compound, symmetry, system, expt., method, remark, volume [Å³ per atom]
ordered Ga₀.₂₅In₀.₇₅N, "P4̄3m, No. 215", -, -, PET-OMat-S+D3(BJ) (machine-learned potential), -, 14.6
Ge3Si3N8, Pm, -1% uniaxial strain along [001], -, DFT (PBEsol), -, 11.3
rhodium metal (Rh), -, -, volume 13.75 Å³/atom (diffraction), DFT (PBE), -, 14.2
Sr₂NiReO₆, "Fm3̄m, No. 225", -, Sr2NiReO6 (I4/m): volume 12.17 Å³/atom (diffraction), DFT (PBEsol), doubtful, 12.0
Hf2ZrNbO8, P-4m2, -1% biaxial strain in the (110) plane, -, DFT (PBEsol), -, 10.6
ordered Ga₀.₂₅Al₀.₇₅N, "P4̄3m, No. 215", at 8 GPa, -, MS2, -, 10.2
ordered Sn₀.₂₅Ge₀.₇₅Te, "R3̄m, No. 166", +0.8% biaxial strain in the (10-10) plane, -, PET-OMat-S (machine-learned potential), -, 28.7
silicon carbide (SiC), "P6₃mc, No. 186", +1% biaxial strain in the (0001) plane, "unstrained SiC (24-layer polytype, R3m): volume 10.37 Å³/atom (diffraction)", Tersoff (force field), -, 10.5
HfWCN, "R3m, No. 160", at 5 GPa, -, DFT (PBE), -, 11.0
rock-salt ScSb, Fm-3m, -, volume 24.87 Å³/atom (diffraction), DFT-LDA, -, 23.6
Li₃SbTe₄, "Pmm2, No. 25", -, -, DFT (PBE), -, 33.0
GeSSe, P2/m, -, -, optB88-vdW, -, 22.0
ordered Ta₀.₅Nb₀.₅N, "P6̄, No. 174", +1% uniaxial strain along [0001], -, DFT (PBEsol), -, 11.3
Sr₂MnAlO₆, "P4/mmm, No. 123", -, -, SevenNet-l3i5 (machine-learned potential), -, 11.5
Ta₂WMoC₄, "Amm2, No. 38", -, -, PET-OMat-S (machine-learned potential), -, 11.0
Co₃NiSi₈, "R3̄m, No. 166", -1% uniaxial strain along [1-100], -, PET-OMAD-S (machine-learned potential), -, 12.5
NbZr2TiO8, I-4, -, -, WC, -, 10.8
CoCuAl6, P-6m2, -, -, PET-OMat-S (machine-learned potential), -, 14.9
gamma-TiCu, P4/nmm, +1.5% uniaxial strain along [110], unstrained TiCu (P4/nmm): volume 14.22 Å³/atom (diffraction), PET-OMat-S (machine-learned potential), -, 14.4
SnSi3Ge4, Cm, Cm order with 42% unlike pairs, -, GFN1-xTB (tight binding), -, 24.1
fluorite-type CoSi2, Fm-3m, -, volume 12.87 Å³/atom (diffraction), DFT-LDA, -, 12.3
hexagonal tungsten disilicide, -, -1% biaxial strain in the (11-20) plane, unstrained WSi2 (I4/mmm): volume 13.48 Å³/atom (diffraction), PET-MAD-S 1.6 (machine-learned potential), -, 13.1
GeZrTi2O8, Imm2, -, -, DFT (PBE), -, 11.1
InGaAlP₃, "P3m1, No. 156", -, -, DFT (PBEsol), -, 21.9